Computed values

K₂MnI₄ in P2₁/m | r²SCAN+rVV10 | mass per unit volume 3.73 g/cm³ | energy above the convex hull of competing phases 11 meV atom⁻¹ | cohesive energy 2.89 eV atom⁻¹
HfTiNi₆ in P6̄m2 | r2SCAN | calculated band gap Eg 0.00 eV
Ra₂TeF₂ in I4/mmm | the Wannier-Mott model (on r²SCAN's masses and permittivity) | excitonic binding energy EB from the Mott–Wannier model 0.306 eV | Wannier-Mott exciton radius 5.8 Å
Zr₂N₂S in P3̄m1 | PBE | magnetic moment per atom 0.00 μB/atom
Cs₂Se (cesium selenide) in Fm3̄m | HSE06 | ΔHf -1.17 eV atom⁻¹
perovskite-type SmRh₃B | r2SCAN (remark: 4f moments left out; the magnetic order is undecided) | magnetic moment per atom 0.12 μB/atom
BaNiCrS₃ in Cmcm | r2SCAN | mass per unit volume 4.78 g/cm³ | energy above the convex hull of competing phases 73 meV atom⁻¹ | cohesive energy 4.46 eV atom⁻¹ | N(EF) 0.38 per eV per atom
KMoS₂ in P1̄, spin polarization neglected | r2SCAN | volume 19.7 Å^3/atom
palmierite-type Ba₃Nb₂O₈ | r²SCANh | volume 17.4 Å^3/atom; vs expt.: volume 17.29 Å³/atom (diffraction)
LaPtCu in Pnma | r2SCAN | magnetic moment per atom 0.00 μB/atom
Mg₃WN₄ in P2/c | HSE06 | calculated direct band gap 2.52 eV
CsRb₃F₃ in Pm3̄m | r2SCAN | ΔHf -2.36 eV atom⁻¹
Sr₂LuSbO₆ in I4/m | r²SCANh | volume 13.7 Å^3/atom
Ca₂AlF₇ in Cc | PBE | volume 12.9 Å^3/atom; vs expt.: Ca2AlF7 (Pnma): volume 12.84 Å³/atom (diffraction)
PbHoF₅ in C2/c | HSE06 | volume 14.1 Å^3/atom
Na₄BaP₂ in R3̄m | evGW0 from r²SCAN | minimum vertical QP gap in eigenvalue-only self-consistent GW with fixed W (evGW0) 2.09 eV
TlBiO₂ in P2₁/m | PBEsol | volume 20.3 Å^3/atom
Mg2MnPBr3 in Pmm2 | r2SCAN | volume 28.0 Å^3/atom
Fe₅CoP₂ in C2 | PBE | magnetic moment per atom 1.32 μB/atom
Mg(OH)₂ (magnesium hydroxide) in Fdd2 | vdW-DF-cx | magnetic moment per atom 0.00 μB/atom
α-LiMgP | HSE06 | ΔHf -0.87 eV atom⁻¹
CsZn₂AlTe₄ in Ama2 | PBE | magnetic moment per atom 0.00 μB/atom
theta-Ni2Si in P63/mmc | r2SCAN | ΔHf -0.48 eV atom⁻¹; vs expt.: Ni2Si (δ, orthorhombic, Pnma): formation enthalpy -33.6 kcal/mol
Zr2N2Te in I4/mmm, compare: structure | LDA | V_LDA 16.55 Å^3/atom | E_f (LDA) -1.594 eV atom⁻¹
WReAlSi₃ in P4mm | r2SCAN | ΔHf -0.40 eV atom⁻¹
GdPt₂ in Imma | r2SCAN | ΔHf -1.05 eV atom⁻¹; vs expt.: GdPt2 (Fd-3m): formation enthalpy -299.9 kJ/mol (powder, direct synthesis calorimetry)
AcFeTh₂O₆ in R3̄m | r²SCAN+U | ΔHf -3.52 eV atom⁻¹
Ba5Te4S in R-3m | PBE | ΔHf -1.86 eV atom⁻¹
Al₁₇Mo₄S₃₂ in R3m, compare: mixture | RPBE against the same mixture | RPBE energy relative to the mixture of competing phases 32 meV atom⁻¹
Na₂BaS₂ in P3̄m1 | r2SCAN | volume 27.0 Å^3/atom
RhPSe in Pca2₁ | HSE06 | calculated band gap Eg 1.75 eV
Bi₂O₂S (bismuth oxysulfide) in Amm2 | r²SCAN+D4 | volume 19.0 Å^3/atom